Simulation summary

Measurements on Ta2O5 (phase not stated) find a static permittivity of 27 (293 K). Calculations on Ta₂O₅ in No. 65 (initially P2/m) with DFT (PBEsol) yield a static dielectric constant of 112.7.

Calculations on In₃Sb₂As in No. 139 (+1.6% uniaxial deformation along [110], cell otherwise fixed) with DFT (PBEsol) yield a DOS near E_F (about ±0.2 eV) of 0.560 states/eV per atom, a strain-induced change in total energy of 1.781 meV/atom and a uniaxial stress (tension positive) of 1.842 GPa.

Experimentally, unstrained Mo (Im-3m) has a volume of 15.58 Å³/atom (diffraction). Calculations on Mo (+1.2% axial strain in the [001] direction) with DFT (PBEsol) yield an atomic volume of 15.4 A^3/atom.

Calculations on TaV₆ in No. 139 (fixed TaNb₆ cell) with DFT (r2SCAN) yield an average nearest-neighbor distance ⟨d_NN⟩ of 2.836 Å and a mean bond length between the V site and its 8 nearest neighbours of 2.845 Å.

With HSE06+BSE, we obtain for ordered Sc₀.₁₂₅Al₀.₇₅Ga₀.₁₂₅N in No. 156 (+2.4% axial strain in the [0001] direction) a lowest direct exciton binding energy of 0.605 eV, a lowest dipole-allowed exciton energy of 3.626 eV, an optical reflectance for 589 nm light of 14.97 % and a n(589 nm) of 2.262.

Calculations on ordered MnS₀.₅Se₀.₅ in No. 141 (fixed Mg₂SSe cell) with TM yield a calculated E_g of 0.00 eV.

Calculations on MnRh2Al4 in R-3m with DFT (PBEsol) yield a magnetic moment of 0.43 Bohr magnetons per atom.

With MACE-MPA-0 (machine-learned potential), we obtain for CaAg₂SnSSe₃ in No. 1 an enthalpy of formation of -0.65 eV per atom.

Calculations on Au₂CdGeS₄ in No. 31 with DFT (r2SCAN) yield an atomic volume of 23.4 A^3/atom.

Experimentally, NiFe (P4/mmm) has a volume of 11.49 Å³/atom (diffraction). Calculations on NiFe in Pm-3m with DFT (r2SCAN) yield an atomic volume of 11.5 A^3/atom.

Calculations on CaLi₄Sb₂ in No. 166 with DFT (PBEsol) yield an enthalpy of formation of -0.78 eV per atom.

Calculations on Na₃AlF₆ in No. 139 (5 GPa) with MS-PBEl yield a calculated E_g of 6.21 eV.

With DFT (PBEsol), we obtain for Pd₂CuSn₄ in No. 166 (+1% isotropic strain within the (112̄0) plane) a DOS near E_F (about ±0.2 eV) of 0.376 states/eV per atom, a strain-induced change in total energy of 1.485 meV/atom and an avg. in-plane stress (+ = tension) of 1.117 GPa.

With GAM, we obtain for Pb₄Sn₃S₇ in No. 44 (remark: doubtful: it includes the strain energy of another functional's geometry) an enthalpy of formation of -0.35 eV per atom.

Calculations on Ga₂Al₄P₅As in No. 8 (+3% isotropic strain within the (001) plane) with DFT (r2SCAN) yield an a of 13.28 Å, a unit cell dimension b of 4.007 Å, a lattice parameter c of 10.78 Å, a crystallographic density D_x of 3.063 g/cm3, an average nearest-neighbor distance ⟨d_NN⟩ of 2.392 Å and a shortest center-to-vertex distance in the Ga coordination polyhedron of 2.375 Å.

As measured, Pt (Fm-3m) has a longitudinal speed of sound of 4080 m/s, or 4.08 km/s (fcc, 293 K), a transverse speed of sound of 1730 m/s (293 K) and a Debye temperature of 230 K (fcc). With MEAM (force field), we obtain for Pt in Fm-3m a longitudinal wave speed c_L in a polycrystal of 4.185 km s⁻¹, a transverse elastic wave velocity in the polycrystal of 1.753 km s⁻¹ and a Debye temperature derived from elastic moduli of 239.2 K.